In experiments on ZnSe (cubic, F-43m), the static permittivity is 9.1 (300 K). When 4H-zinc(II) selenide is calculated with GGA-PBE (remark: doubtful), the static k value is 11. We ran GGA-PBE on rock-salt MgSe in Fm-3m and found that its static k value is 20. When PbF2 (phase not stated) is measured, the static permittivity is 26.3 (298 K). When α-lead(II) fluoride is calculated with GGA-PBEsol (remark: doubtful), the static k value is 34. When YbH2 in Pnma (+2% uniaxial strain along [100], other dimensions held) is calculated with GGA-PBEsol, the static k value is 9. In experiments on unstrained SiO2 (cristobalite, P41212), the static permittivity is 3.81 (ceramic, microwave frequency). We ran GGA-PBEsol on α-cristobalite silicon dioxide ((001)-plane biaxial strain: -1.5%) and found that its static k value is 4. We ran GGA-PBEsol on NaCl-type barium telluride (under uniaxial strain of -1.5% in the [111] direction) and found that its static k value is 13. We ran GGA-PBE on half-Heusler HfPtGe (remark: doubtful) and found that its static k value is 21. In the lab, unstrained Li3VO4 (Pmn21) shows a static permittivity of 6.65 (powder, microwave dielectric measurement). When β-lithium orthovanadate (uniaxial ε_[010] = +1.6%, ε⊥ = 0) is calculated with GGA-PBE, the static k value is 7. Experiment gives K2O (Fm-3m) a static permittivity of 16 (at 450 MHz). When antifluorite dipotassium oxide is calculated with GGA-PBE, the static k value is 9. When LiMgN in Pnma (-1.5% biaxial strain in the (100) plane) is calculated with GGA-PBEsol, the static k value is 11. We ran GGA-PBEsol on Al4SeS3 in Pm, no. 6 and found that its static k value is 9. We ran r²SCAN on LaH2F in P6/mmm, no. 191 (under uniaxial strain of -2% in the [11-20] direction) and found that its static k value is 13.